Calculated properties

stannite HgCu2GeS4 (I-42m) by r2SCAN+SOC -> calculated largest energy gap near the Fermi level 0.285 eV, calculated HOMO-LUMO gap 0.285 eV; vs lab value: HgCu2GeS4 (high-temperature orthorhombic, Pmn21): band gap 1.6 eV
HgCN2 (mercuric cyanamide) (P21/c), substitutional Au on the Hg site (AuHg), 1 out of 8 by r²SCAN -> calculated largest energy gap near the Fermi level 2.032 eV, calculated HOMO-LUMO gap 0.000 eV
orthorhombic silicon diarsenide, substitutional In on the Si site (InSi) (site 1 of 2), 1 out of 16 by DFT-LDA -> calculated largest energy gap near the Fermi level 0.546 eV, calculated HOMO-LUMO gap 0.000 eV
Cd3ZnS3Se (Cm) by DD-r2SCANH -> calculated largest energy gap near the Fermi level 2.454 eV, calculated HOMO-LUMO gap 2.454 eV
delafossite silver indium oxide (R-3m) by N12 -> calculated largest energy gap near the Fermi level 0.560 eV, calculated HOMO-LUMO gap 0.560 eV; vs lab value: band gap 2.05 eV (3-layer polytype, powder, diffuse reflectance)
ZnCd3Se3Te (Pmm2) by HSE -> calculated largest energy gap near the Fermi level 1.346 eV, calculated HOMO-LUMO gap 1.346 eV
wakefieldite (yttrium vanadate), substitutional Cr on the Y site (Cr_{Y}), 1 out of 8 by r2SCANh -> calculated largest energy gap near the Fermi level 3.747 eV, calculated HOMO-LUMO gap 3.747 eV, total spin moment per cell 3 Bohr magnetons, maximum spin magnetic moment on a single atom 2.628 Bohr magnetons; vs lab value: undoped YVO4 (zircon, I41/amd): band gap 3.8 eV (single crystal, optical absorption and reflectance)
AlTiNbO6 (Cc) by CAM-B3LYP -> calculated largest energy gap near the Fermi level 7.929 eV, calculated HOMO-LUMO gap 7.929 eV
orthorhombic CZSiS by TM -> calculated largest energy gap near the Fermi level 1.453 eV, calculated HOMO-LUMO gap 1.453 eV; vs lab value: band gap 3.1 eV (wurtz-stannite, indirect, E parallel to c, extrapolated to 0 K)
VBr2 (vanadium dibromide) (P-3m1) by DFT-LDA (remark: not the ground state) -> calculated largest energy gap near the Fermi level 0.666 eV, calculated HOMO-LUMO gap 0.666 eV
Ga3N2P (R3), neutral O at an interstitial site (O_{i}), 24 atoms per supercell by evGW0@PBEsol -> calculated largest energy gap near the Fermi level 1.389 eV, calculated HOMO-LUMO gap 1.389 eV
Li7TaO6 (R3), Al substituting for Li (site 1 of 3), 1 in 14 by r²SCAN -> calculated largest energy gap near the Fermi level 3.778 eV, calculated HOMO-LUMO gap 0.000 eV
InScN2 (Pmc21), substitutional Zr on the Sc site (ZrSc), 1 out of 8 by r2SCAN+D3(BJ) -> calculated largest energy gap near the Fermi level 2.075 eV, calculated HOMO-LUMO gap 0.000 eV
ScOCl (scandium oxide chloride), substitutional I on the Cl site (ICl) in a sheet, 1 out of 8 by GGA-PBEsol -> calculated largest energy gap near the Fermi level 3.178 eV, calculated HOMO-LUMO gap 3.178 eV
Ca2SnO4 (dicalcium stannate) (Pbam), substitutional vanadium on the Ca site, 1 out of 8 by r2SCANh -> calculated largest energy gap near the Fermi level 2.709 eV, calculated HOMO-LUMO gap 1.353 eV, total spin moment per cell 3 Bohr magnetons, maximum spin magnetic moment on a single atom 2.413 Bohr magnetons; vs lab value: undoped Ca2SnO4 (Pbam): band gap 5.05 eV
WMnSr2O6 (P21/c), neutral O vacancy defect (VO) (site 1 of 3), 40 atoms per supercell by HSE (remark: not the ground state) -> calculated largest energy gap near the Fermi level 1.102 eV, calculated HOMO-LUMO gap 0.000 eV, total spin moment per cell 18 Bohr magnetons, maximum spin magnetic moment on a single atom 4.349 Bohr magnetons